Crystal & Symmetry & System & Functional & Remark & Theoretical band gap [eV] & measured \\
\hline
lithium disilicate (Li$_{2}$Si$_{2}$O$_{5}$) & Ccc2, orthorhombic & +2% (001) biaxial strain & GGA-PBEsol & - & 5.1 & - \\
Sn$_{2}$CdZnO$_{6}$ & Cm, monoclinic & - & PBE0@PBE & - & 3.3 & - \\
SiC & P3m1 & at 3 GPa & HSE06@PBE & - & 2.7 & SiC (3C) at ambient pressure: band gap = 2.3 eV (indirect; same value listed for 0 K and room temperature) \\
sodium niobate (NaNbO$_{3}$) & R3m, rhombohedral & +0.8% (0001) biaxial strain & GGA-PBEsol & - & 2.2 & unstrained NaNbO3 (orthorhombic perovskite, Pbcm): band gap = 3.45 eV \\
Co$_{2}$MoB$_{4}$ & Immm, orthorhombic & +3% (010) biaxial strain & GGA-PBE & - & 0.0 & - \\
Pb$_{2}$SeS & P4/mmm, tetragonal & - & GGA-PBEsol & doubtful: the gap is so narrow that the bands may be crossed or inverted & 0.1 & PbS0.5Se0.5 (alloy, Fm-3m): band gap = 0.33 eV (300 K) \\
NbVHf$_{2}$Si$_{4}$ & Pmmm, orthorhombic & - & rev-vdW-DF2 & - & 0.0 & - \\
Ga2AlP2As & P3m1 & -1.2% biaxial strain in the (0001) plane & r²SCAN & - & 1.6 & - \\
InAlPAs & R3m & +2% biaxial strain in the (0001) plane & HSE06@PBE & - & 1.4 & - \\
PtHfS$_{4}$ & P2/m, monoclinic & -0.8% (001) biaxial strain & GLLB-SC & - & 1.1 & - \\
silver diphosphide (AgP$_{2}$) & P2$_{1}$/c, monoclinic & under biaxial strain of +2% in the (001) plane, other dimensions fixed & HSE06@PBE & - & 1.2 & - \\
RuCu2 & I4/mmm & on the lattice of CoCu2 & GGA-PBE & - & 0.0 & - \\
GeSc$_{2}$Se$_{2}$Te$_{2}$ & Imm2, orthorhombic & - & PBE0 & - & 1.7 & - \\
rocksalt silver bromide & Fm$\bar{3}$m, cubic & under 4 GPa & PBEsol+D3 & - & 0.8 & AgBr (Fm-3m) at ambient pressure: band gap = 2.5 eV (powder, UV-vis diffuse reflectance) \\
NbTaN & P4/nmm, tetragonal & - & LDA & - & 0.0 & - \\
RuTiSr$_{2}$O$_{6}$ & P4/mmm, tetragonal & under 6 GPa & HSE06 & - & 0.0 & - \\